DFT results

* TiSnS2Se2 in P3m1, No. 156: r2SCAN+D3(BJ) a-axis lattice constant 3.623 Å, unit cell dimension c 11.98 Å
* CaMn5S6 in C2/m, (100) surface, 11.1 Å film: SevenNet-l3i5 (machine-learned potential) (remark: not the ground state) surface energy σ 0.5 J m⁻²
* Ru4GeSi3 in R3: r2SCANh computed maximum gap around the Fermi energy 0.806 eV, computed HOMO-LUMO energy gap ΔE_HL 0.806 eV
* K2AlInTe4 in I-42m, No. 121: r2SCAN volume per atom 34 A^3/atom
* zirconium nitride bromide, 2D slab: r2SCAN electron affinity (EA) 4.4 eV
* BaCaSi4 in C2221, (110) surface, 13.0 Å film: PBE vacuum work function 2.4 eV
* LiZnPTeSe3 in P1, No. 1: r2SCAN (remark: doubtful: it includes the strain energy of another functional's geometry) energy of mixing ΔE_mix (reference states: LiZnPTe4 and LiZnPSe4, both in space group I-4) 6.878 meV atom⁻¹
* Mn2ZnAl(110) in P4/mmm, No. 123, 7.7 Å thick layer: revPBE average DOS within approximately ±0.2 eV of the Fermi level 0.844 states/eV per atom, spin polarisation in the vicinity of the Fermi level -29.01 %, largest local spin magnetic moment μ_spin 3.185 Bohr magnetons
* beta-germanium(IV) nitride(0001), 7.8 Å thick layer: PBE computed minimum direct energy gap 0.710 eV
* CdI2-type platinum(IV) oxide, 2D slab, 4 layers thick: PBEsol VBM depth below vacuum 7.1 eV
* sodium yttrium sulfide(11-20) in R-3m, No. 166, 6.0 Å thick layer: PBE0@PBE computed E_g 3.6 eV [expt.: NaYS2 (R-3m): band gap = 4.01 eV (doped, band edge in photoluminescence excitation)]
* SbPbAsO6 in P312, No. 149: MACE-MPA-0 (machine-learned potential) volume per atom 14 A^3/atom